Computed values

With TASK, we obtain for aluminum arsenide a calculated min. direct gap minus E_g (TASK mGGA) of 1.35 eV. Calculations on Ce3VO6 [P21/c, no. 14] with r²SCAN+U yield a mass density of 6.68 g/cm^3, a decomposition energy ΔE_d (compound minus competing phases) of 123 meV atom⁻¹ and a DOS at the Fermi level of 0.73 per eV per atom. Calculations on the (110) surface of Ag2CdSiTeSe3 [Cm, no. 8] with r2SCAN yield a surface energy σ of 0.3 J m-2. Calculations on Sr2Ga2S5 [P-3m1, no. 164] with rev-vdW-DF2 yield a formation enthalpy of -1.3 eV/atom. Calculations on Hf3Co2In3 [P-62m, no. 189] with r2SCAN yield a modulus of elasticity in shear of 69 GPa and a Young's modulus of 175 GPa. Calculations on ordered Mg0.75Zn0.25Se [P-43m, no. 215] with r²SCAN's bands fitted to HSE06's (with spin-orbit coupling) yield a band-gap energy of the bands employed, from HSE06 with spin-orbit coupling (SOC) of 3.11 eV. In the lab, MnB (Pnma) shows a Curie-Weiss temperature of 579 K (from the paramagnetic susceptibility, on a polycrystal). Calculations on manganese monoboride [Cmcm, no. 63] (transition: Curie) with r²SCAN linear response yield a θ_CW (linear response) of 1064 K. Calculations on the (210) surface of orthorhombic MgGeN2 [Pna21] with r²SCAN+rVV10 (remark: may be polar) yield a surface energy σ of 2.2 J m-2.